Crystal	Space group	System	Method	Remark	Result	measured
ScAgSeTe	#166	pressurized to 1 GPa	DFT (r2SCAN)	-	wavenumber of the lowest-lying optical phonon at the Brillouin zone centre (negative if imaginary) 57.05 1/cm; average electronic part of the relative permittivity 11.32; directionally averaged long-wavelength refractive index 3.364	-
SrHOBr	#186	keeping the SrHOCl lattice	r2SCAN+D3(BJ)	-	total (electronic + ionic) dielectric constant 5.8	-
tellurium(VI) oxide	#167	-1.5% biaxial strain parallel to (11-20)	optB88-vdW	-	volume 12.1 Å³ per atom	unstrained TeO3 (R-3c): volume = 11.27 Å³/atom (diffraction)
LaPdZn2	R3m	-	hybrid DFT (HSE06)	without LO-TO splitting	maximum zone-center phonon frequency (no LO-TO splitting) 190 1/cm	-
V2Cu	#69	-	PET-MAD-S 1.6 (machine-learned potential)	without LO-TO splitting	maximum zone-center phonon frequency (no LO-TO splitting) 274 1/cm	-
LiVSe3	Cm	-	optB88-vdW	without LO-TO splitting	maximum zone-center phonon frequency (no LO-TO splitting) 407 1/cm	-
RbKAuAs	P21/m	-	DFT (r2SCAN)	without LO-TO splitting	maximum zone-center phonon frequency (no LO-TO splitting) 207 1/cm	-
Ba2SrInN	#123	-	hybrid DFT (HSE06)	-	mean density of states in a window of roughly ±0.2 eV centred on EF 0.899 states/eV per atom	-